Calculated properties

With PET-OMAD-S (machine-learned potential), we obtain for AgRu5W2 (space group Amm2, No. 38) (remark: without LO-TO splitting) a top zone-centre optical mode of 254 cm^-1. With DFT-HSE06, we obtain for Be4SeTe3 (space group Amm2, No. 38) (+3% biaxial strain in the (010) plane, other dimensions held) (remark: without LO-TO splitting) a top zone-centre optical mode of 500 cm^-1. Calculations on AsMgPSn (space group R3m, No. 160) with MACE-MPA-0 (machine-learned potential) (remark: without LO-TO splitting) yield a top zone-centre optical mode of 363 cm^-1. Calculations on open-framework silicon (Si24) (-0.8% uniaxial strain along [010]) with DFT-HSE06 (remark: without LO-TO splitting) yield a top zone-centre optical mode of 551 cm^-1. In the lab, unstrained Si (diamond cubic, Fd-3m) shows a highest zone-centre phonon of 520 cm⁻¹ (single crystal, micro-Raman). Calculations on cubic copper(I) nitride with PBEsol+U (remark: without LO-TO splitting) yield a top zone-centre optical mode of 679 cm^-1. When Cu3N (cubic anti-ReO3, Pm-3m) is measured, the highest zone-centre phonon is 629.1 cm⁻¹ (film, FTIR reflectivity and transmissivity). With DFT (LDA), we obtain for S2SeSn2TeZn2 (space group Pm, No. 6) (remark: without LO-TO splitting) a top zone-centre optical mode of 268 cm^-1. With EAM (force field), we obtain for D03 AlCu3 (-1.5% uniaxial strain along [111]) (remark: without LO-TO splitting) a top zone-centre optical mode of 432 cm^-1. With PET-OMat-S (machine-learned potential), we obtain for CoCu5 (space group P4/mmm, No. 123) (+2.25% uniaxial strain along [001], other dimensions held) (remark: without LO-TO splitting) a top zone-centre optical mode of 238 cm^-1. Calculations on Cs4I2O (space group I4/mmm, No. 139) with DFT-r2SCAN (remark: without LO-TO splitting) yield a top zone-centre optical mode of 209 cm^-1. With PET-MAD-S 1.6 (machine-learned potential), we obtain for CuScSi (space group P6_3/mmc, No. 194) (+1.6% biaxial strain in the (0001) plane, other dimensions held) (remark: without LO-TO splitting) a top zone-centre optical mode of 339 cm^-1. With DFT-PBEsol, we obtain for Pb3S2Se4Sn3 (space group P-3m1, No. 164) (+2.25% uniaxial strain along [1-100], other dimensions held) (remark: without LO-TO splitting) a top zone-centre optical mode of 220 cm^-1. With PET-OMat-S (machine-learned potential), we obtain for Ag2CdGeSe3Te (space group Cm, No. 8) (-0.8% biaxial strain in the (010) plane) (remark: without LO-TO splitting) a top zone-centre optical mode of 242 cm^-1. With DFT-PBEsol, we obtain for MgSe2Zn (space group R-3m, No. 166) (remark: without LO-TO splitting) a top zone-centre optical mode of 269 cm^-1. With DFT-PBEsol, we obtain for Ag2Cu5 (space group I4/mmm, No. 139) (remark: without LO-TO splitting) a top zone-centre optical mode of 247 cm^-1. Calculations on Ba2LaS3 (space group P-3m1, No. 164) with PET-OMat-S (machine-learned potential) (remark: without LO-TO splitting) yield a top zone-centre optical mode of 223 cm^-1. With DFT-PBEsol, we obtain for Co2GaHf (space group P4/mmm, No. 123) (-3% biaxial strain in the (001) plane) (remark: without LO-TO splitting) a top zone-centre optical mode of 256 cm^-1. Calculations on CSi5 (space group P3m1, No. 156) (+0.8% biaxial strain in the (0001) plane) with MACE-MPA-0 (machine-learned potential) (remark: without LO-TO splitting) yield a top zone-centre optical mode of 636 cm^-1. With DFT-r2SCAN, we obtain for Hf2O7Pb3 (space group I4/mmm, No. 139) (remark: without LO-TO splitting) a top zone-centre optical mode of 716 cm^-1. Calculations on Ni3Ge (space group P63/mmc) (+2.4% uniaxial strain along [1-100], other dimensions held) with PET-OMat-S (machine-learned potential) (remark: without LO-TO splitting) yield a top zone-centre optical mode of 282 cm^-1. With DFT-PBEsol, we obtain for AlGa2N2Sb (space group Cm, No. 8) (remark: without LO-TO splitting) a top zone-centre optical mode of 709 cm^-1. With DFT-HSE06, we obtain for Ca2NPSr (space group P4/mmm, No. 123) (remark: without LO-TO splitting) a top zone-centre optical mode of 358 cm^-1. With DFT (LDA), we obtain for As2Sn2Te5 (space group P-3m1, No. 164) (+2% biaxial strain in the (0001) plane) (remark: doubtful: differences from other cells or methods may come from unequal k-meshes, smearings or other settings; without LO-TO splitting) a top zone-centre optical mode of 172 cm^-1. With BEEF-vdW, we obtain for Pd2ScZn2 (space group C2/m, No. 12) (remark: without LO-TO splitting) a top zone-centre optical mode of 216 cm^-1. With DFT-PBEsol, we obtain for Br6GaLuRb2 (space group R-3, No. 148) (remark: without LO-TO splitting) a top zone-centre optical mode of 170 cm^-1. Calculations on BaLaO6RuSr (space group R3, No. 146) with DFT-HSE06 (remark: not the ground state; without LO-TO splitting) yield a top zone-centre optical mode of 750 cm^-1. Calculations on Ca4AuZn (space group P4/mmm) with PET-OMat-S (machine-learned potential) (remark: without LO-TO splitting) yield a top zone-centre optical mode of 177 cm^-1. With PET-MAD-S 1.6 (machine-learned potential), we obtain for Au4HfZn (space group Cmmm, No. 65) (remark: without LO-TO splitting) a top zone-centre optical mode of 148 cm^-1. Calculations on AlLaSSe (space group Pm, No. 6) (+1.6% biaxial strain in the (001) plane) with DFT-PBEsol (remark: without LO-TO splitting) yield a top zone-centre optical mode of 313 cm^-1. With SevenNet-0 (machine-learned potential), we obtain for Al3Ga2Zr (space group P-4m2, No. 115) (remark: without LO-TO splitting) a top zone-centre optical mode of 298 cm^-1. With PET-OMat-S (machine-learned potential), we obtain for AlN2Ti4Zn (space group P-6m2, No. 187) (remark: without LO-TO splitting) a top zone-centre optical mode of 604 cm^-1. Calculations on NbNi2Si2 (space group I4/mmm, No. 139) with MACE-MPA-0 (machine-learned potential) (remark: without LO-TO splitting) yield a top zone-centre optical mode of 517 cm^-1. Calculations on GaN2Sc (space group Cm, No. 8) (+2% uniaxial strain along [010], other dimensions held) with PET-OMAD-S (machine-learned potential) (remark: without LO-TO splitting) yield a top zone-centre optical mode of 672 cm^-1.